Simulation summary

We ran r2SCAN+U on W₇FeLi₁₁O₂₈ (Cm, monoclinic) and found that its volume is 12.4 Å³ per atom.
When AuOsSc₂ (Fm3̄m, cubic) is calculated with r2SCAN meta-GGA, the volume is 17.7 Å³ per atom.
In experiments on PdTe2 (P-3m1), the volume is 23.90 Å³/atom (113 K, diffraction). When 1T-palladium ditelluride is calculated with r2SCAN meta-GGA, the volume is 25.1 Å³ per atom.
When Mg₄Se₃S (R3m, rhombohedral) is calculated with HSE06 hybrid DFT, the volume is 25.5 Å³ per atom.
Experiment gives Li2SiO3 (Cmc21) a volume of 9.84 Å³/atom (diffraction). When lithium metasilicate (Li₂SiO₃) (Cmc2₁, orthorhombic) is calculated with r2SCAN meta-GGA, the volume is 9.8 Å³ per atom.
When Sc₂YO₄ (Pm, monoclinic) is calculated with r2SCAN meta-GGA, the volume is 11.6 Å³ per atom.
When Ni₃Mg₂O₈ (C2/m, monoclinic) (without spin polarization) is calculated with r2SCAN+U, the volume is 10.2 Å³ per atom.
As measured, Ta2Zn3O8 (C2/c) has a volume of 12.26 Å³/atom (diffraction). When Ta₂Zn₃O₈ (C2/c, monoclinic) is calculated with r2SCAN meta-GGA, the volume is 12.3 Å³ per atom.